r2SCAN+rVV10 with independent particles and HSE06's gap, where absorption reaches 1 per μm run on Au₃Ag₃Sb₂S₆ (P1, triclinic), gap: HSE06, wavelength: 589, thickness: 500 (remark: by direct transitions alone, 0.55 eV above the indirect gap) finished: threshold energy hν for an absorption coefficient of 1 per micron = 2.17 eV
r2SCAN+rVV10 run on K2(HF)3(HF2)F·H2O (C2/m) finished: ΔEf = -2.0 eV per atom
DFT (r2SCAN) run on Be₃Ni₂Nb (R3m, rhombohedral) finished: D_calc = 6.39 g/cm³, energy above the lowest-energy combination of other phases = 115 meV/atom, cohesive energy (E_coh) = 4.82 eV per atom, electronic DOS g(EF) = 0.42 per eV per atom
DFT (r2SCAN) run on Sr₂SbI (P6₃/mmc, hexagonal) finished: high-frequency dielectric constant ε∞ (r2SCAN) = 5.64
DFT (r2SCAN) run on Eu2Pb (Pnma) finished: maximum atomic magnetic moment μ_max = 7.06 Bohr magnetons, saturation magnetization = 0.00 T, magnitude of the spin polarisation of the Fermi-level density of states = 0.0 %, min(E_non-FM) − EFM = -5 meV per magnetic atom
r2SCAN+U+rVV10 run on Fe₂KO₄ (P-1, triclinic) finished: net spin moment = 0.0 μ_B/atom
DFT (r2SCAN) run on Th₂Na₃CsF₁₂ (P3, trigonal) finished: bulk modulus B = 26 GPa
a test of r2SCAN+U's magnetic order (no splitting calculated) run on FeF3 (Cmcm) finished: average altermagnetic spin splitting (HSE06) = 0.000 eV
an optimally tuned hybrid (PBE-based) run on elpasolite ScLiK₂F₆ finished: computed band gap indirectness (E_dir − Eg) from the optimally tuned hybrid = 0.00 eV, SR exact-exchange weight from optimal tuning = 44.4 %, Wannier spread Ω of the orbital used for tuning = 0.67 Å²
DFT-PBE run on Hf₇O₈N₄ (P1, triclinic) finished: D_calc = 10.29 g/cm³, cohesive energy (E_coh) = 7.53 eV per atom
DFT-PBE run on CuPt₂Mg (Fm-3m, cubic) finished: D_calc = 13.48 g/cm³, energy above the lowest-energy combination of other phases = 35 meV/atom, cohesive energy (E_coh) = 4.51 eV per atom, electronic DOS g(EF) = 0.21 per eV per atom
PBEsol+U+V run on tetragonal Cr₂CuO₄ (I4₁/amd, tetragonal), element: Cu finished: average Hubbard interaction ⟨U⟩ by the linear-response (LR) method = 8.90 eV, linear-response inter-site V averaged over the ligands = 1.15 eV, d-orbital contribution to the valence band maximum from PBEsol+U+V = 26 %
r2SCAN+U run on TcMnAc₂O₆ (Fm-3m, cubic) finished: ΔEf = -2.9 eV per atom
DFT (r2SCAN) run on Mn₂NiK₂S₄ (C222, orthorhombic) finished: D_calc = 3.07 g/cm³, energy above the lowest-energy combination of other phases = 60 meV/atom, cohesive energy (E_coh) = 3.83 eV per atom
DFT (r2SCAN) run on Co₃Mn₃Sb₂ (R-3m, rhombohedral) finished: ΔEf = -0.2 eV per atom
DFT (r2SCAN) run on CoMnLu (Imma, orthorhombic) finished: D_calc = 9.94 g/cm³, cohesive energy (E_coh) = 4.25 eV per atom, electronic DOS g(EF) = 0.69 per eV per atom
DFT (r2SCAN) run on Ir₅Y (P6/mmm, hexagonal) finished: net spin moment = 0.0 μ_B/atom
r2SCAN+U run on CsO (I4/mmm, tetragonal) finished: net spin moment = 0.0 μ_B/atom
hybrid DFT (HSE06) run on MgYCsF₆ (Imma, orthorhombic) finished: computed Eg^dir = 8.29 eV
DFT (r2SCAN) run on YNbCo4Sn2 (I41/amd) finished: ΔEf = -0.2 eV per atom
DFT (r2SCAN) run on Be₁₃Na (Fm-3c, cubic) finished: ΔEf = 0.0 eV per atom
r2SCAN+rVV10 run on Cs2CdPdCl6 (Fm-3m) finished: maximum atomic magnetic moment μ_max = 1.13 Bohr magnetons, saturation magnetization = 0.00 T, min(E_non-FM) − EFM = -117.1 meV per magnetic atom
a Pourbaix diagram (r2SCAN, with tabulated energies of ions and oxides) run on SrF₂ (Pnma, orthorhombic) finished: maximum percentage of non-O, non-H atoms lost to dissolution or gas evolution over pH 5 to 9 and potentials of 0.6 to 1 V = 100 %, product-to-parent volume ratio for oxygen-bearing solids formed at the maximum decomposition driving force over pH 5 to 9 and 0.6 to 1 V = 0.0, largest thermodynamic driving force for aqueous decomposition ΔG_pbx from 0.6 to 1 V at pH 5 to 9 = 0.21 eV per atom, base-10 logarithm of the highest molal solubility between pH 5 and 9 and between 0.6 and 1 V = -2.5
DFT (r2SCAN) run on AgCr₂C (P-6m2, hexagonal) finished: maximum atomic magnetic moment μ_max = 3.83 Bohr magnetons, saturation magnetization = 0.00 T, magnitude of the spin polarisation of the Fermi-level density of states = 0.0 %, min(E_non-FM) − EFM = -102 meV per magnetic atom
hybrid DFT (HSE06) run on LaNaO₂ (R-3m, rhombohedral) finished: computed band-gap energy = 5.5 eV
r2SCAN+rVV10 run on Mg2ZrBr6 (P-3m1) (remark: the magnetic order is undecided) finished: net spin moment = 0.0 μ_B/atom
DFT (r2SCAN) run on Ni₃Co₅B₇ (Pmm2, orthorhombic) finished: cell volume per atom = 8 Å³/atom
r2SCAN+U run on cubic double perovskite MoMnSr₂O₆ (Fm-3m, cubic) finished: net spin moment = 0.0 μ_B/atom
hybrid DFT (HSE06) run on K₂TeOF₄ (Cmcm, orthorhombic) finished: computed Eg^dir = 6.55 eV
DFT (r2SCAN) run on BiLaN₂ (C2/c, monoclinic) finished: net spin moment = 0.0 μ_B/atom
hybrid DFT (HSE06) run on ZnTl₂Te₄ (I-42d, tetragonal) finished: computed band-gap energy = 0.0 eV
DFT (r2SCAN) run on Cs4MgBi2 (R-3m) finished: ΔEf = -0.5 eV per atom